Calculated properties

r²SCAN gives tetragonal ZrAu4 (I4/mmm, #139) (remark: doubtful: a reported test of magnetic order or of stability may not show what is said of it) an average volume per atom of 18.4 Å³/atom.
mBEEF gives orthorhombic ZrTiO4 (Pmn21, #31) an average volume per atom of 12.9 Å³/atom.
PET-OMAD-S (machine-learned potential) gives rhombohedral B4PAsSb2 (R3m, #160) an average volume per atom of 15.1 Å³/atom.
LDA gives hexagonal NbMo3Co3 (P-6m2, #187) an average volume per atom of 13.0 Å³/atom.
PBEsol predicts that Lu3Ru2Ni (P4/mmm) has an average volume per atom of 17.5 Å³/atom.
PET-OMAD-S (machine-learned potential) gives tetragonal In2GaSb3 (P-4m2, #115) an average volume per atom of 32.5 Å³/atom.
r²SCAN predicts that Ag4Sb3AsSe4 (Pm) has an average volume per atom of 28.5 Å³/atom.
PBEsol gives monoclinic Zr4AsS5 (C2/m, #12) an average volume per atom of 20.9 Å³/atom.
r²SCAN gives orthorhombic Mn2Fe3Al3 (Immm, #71) an average volume per atom of 11.2 Å³/atom.
Stillinger-Weber (force field) gives monoclinic Cd4Hg2Se5Te (Cm, #8) an average volume per atom of 28.7 Å³/atom.
r2SCAN+D3(BJ)-ATM gives hexagonal Ti4SiC2S (P-6m2, #187) an average volume per atom of 12.6 Å³/atom.
PET-OMat-S (machine-learned potential) predicts that trigonal CoPd4Ni3 (P3m1, #156) has an average volume per atom of 13.3 Å³/atom.
HSE06 predicts that monoclinic NbIr5 (P2/m, #10) has an average volume per atom of 14.4 Å³/atom.
MACE-MPA-0 (machine-learned potential) predicts that orthorhombic Fe3C (Pnma, #62) has an average volume per atom of 9.5 Å³/atom. Experimentally, Fe3C (Pnma) has a volume of 9.70 Å³/atom (300 K, diffraction).
SevenNet-0 (machine-learned potential) predicts that tetragonal MnSi2 (I4/mmm, #139) has an average volume per atom of 11.5 Å³/atom.
r²SCAN gives monoclinic Ti2CrMnO8 (Cm, #8) an average volume per atom of 11.3 Å³/atom.